Simulation summary

TaCsB2O6 (Amm2) by r2SCAN → volume 15 Å³/atom; vs lab value: TaCsB2O6 (Pmn21): volume = 14.41 Å³/atom (diffraction)
Ba2Tl2O3 (I2_13) by r2SCAN, Reuss's bound at 300 K → bulk modulus in the Reuss approximation at room temperature from the r2SCAN meta-GGA 46.2 GPa
Pt2SrKP2 (P-3m1) by r2SCAN+rVV10 → volumetric mass density 7.07 g/cm^3, E_hull (compound itself excluded from the hull) 87 meV/atom, cohesive energy 4.60 eV/atom, D(E_F) 0.68 per eV per atom
Al4SrLi2 (R-3m) by r2SCAN → volume 21 Å³/atom